Calculated properties

CsRb2Pb2F7 (cesium rubidium lead fluoride) in #12 / r2SCAN+SOC / r2SCAN band gap with spin-orbit coupling: 3.17 eV
Cu3N in Pm-3m / r2SCAN+SOC / r2SCAN band gap with spin-orbit coupling: 0.16 eV; vs expt.: band gap = 1.75 eV
BaCa(CO3)2 in P321 / r2SCAN+SOC / r2SCAN band gap with spin-orbit coupling: 4.79 eV
PtGeTe in #29 / r2SCAN+SOC / r2SCAN band gap with spin-orbit coupling: 0.16 eV
KOH·H2O in P21/c / r2SCAN+SOC / r2SCAN band gap with spin-orbit coupling: 5.17 eV
Ba2Ti6O11N2 in #8 / r2SCAN+SOC / r2SCAN band gap with spin-orbit coupling: 2.19 eV
CsSbBr6 in C2/m / r2SCAN+SOC / r2SCAN band gap with spin-orbit coupling: 0.91 eV
K2Ce2SnSe6 in C2/m / r2SCAN+SOC / r2SCAN band gap with spin-orbit coupling: 0.41 eV
K3Tl3SnBr8 (potassium thallium tin bromide) in #166 / r2SCAN+SOC / r2SCAN band gap with spin-orbit coupling: 3.07 eV
PbSn2GeBr8 in P2/m / r2SCAN+SOC / r2SCAN band gap with spin-orbit coupling: 1.53 eV
Na6ICl5 in #12 / r2SCAN+SOC / r2SCAN band gap with spin-orbit coupling: 4.91 eV
TiP2O7 in #15 / r2SCAN+SOC / r2SCAN band gap with spin-orbit coupling: 3.29 eV
LiAgSnCl6 (lithium silver tin chloride) in #163 / r2SCAN+SOC / r2SCAN band gap with spin-orbit coupling: 1.98 eV
RbAu(SeO4)2 in #12 / r2SCAN+SOC / r2SCAN band gap with spin-orbit coupling: 1.93 eV
Pb3P2S8 in #198 / r2SCAN+SOC / r2SCAN band gap with spin-orbit coupling: 2.09 eV; vs expt.: band gap = 2.4 eV (cubic acentric Pb3P2S8, powder, 300 K, UV-Vis diffuse reflectance)
C10H14N3O8P in #2 / r2SCAN+SOC / r2SCAN band gap with spin-orbit coupling: 2.29 eV
SrO3 (strontium oxide) in #41 / r2SCAN+SOC / r2SCAN band gap with spin-orbit coupling: 2.88 eV
Sr2CaAsN in Imma / r2SCAN+SOC / r2SCAN band gap with spin-orbit coupling: 0.73 eV
Cs2KNaSe2 (cesium potassium sodium selenide) in #72 / r2SCAN+SOC / r2SCAN band gap with spin-orbit coupling: 2.65 eV
Cs2S in P63/mmc / r2SCAN+SOC / r2SCAN band gap with spin-orbit coupling: 2.75 eV
Tl2HgCl2F2 in I4/mmm / r2SCAN+SOC / r2SCAN band gap with spin-orbit coupling: 2.19 eV
C18H8Ag3N3O3 in #15 / r2SCAN+SOC / r2SCAN band gap with spin-orbit coupling: 2.13 eV
K3RhO4 in P-1 / r2SCAN+SOC / r2SCAN band gap with spin-orbit coupling: 0.96 eV
K2NaIn3Cl6 (potassium sodium indium chloride) in #12 / r2SCAN+SOC / r2SCAN band gap with spin-orbit coupling: 2.94 eV
LiTaFeGe (lithium tantalum iron germanide) in #216 / r2SCAN+SOC / r2SCAN band gap with spin-orbit coupling: 1.17 eV
Sr2CdAsP in #36 / r2SCAN+SOC / r2SCAN band gap with spin-orbit coupling: 1.19 eV
monoclinic Rb2Cr2O7 in #14 / r2SCAN+SOC / r2SCAN band gap with spin-orbit coupling: 3.13 eV
LaCuSe2 (lanthanum copper selenide) in #14 / r2SCAN+SOC / r2SCAN band gap with spin-orbit coupling: 0.23 eV
TlCuZrSe3 (thallium copper zirconium selenide) in #63 / r2SCAN+SOC / r2SCAN band gap with spin-orbit coupling: 0.50 eV
beta-BaAlF5 / r2SCAN+SOC / r2SCAN band gap with spin-orbit coupling: 8.34 eV
C10H10N4PtS4 in P-1 / r2SCAN+SOC / r2SCAN band gap with spin-orbit coupling: 0.36 eV
thiourea phase I (CH4N2S) / r2SCAN+SOC / r2SCAN band gap with spin-orbit coupling: 3.68 eV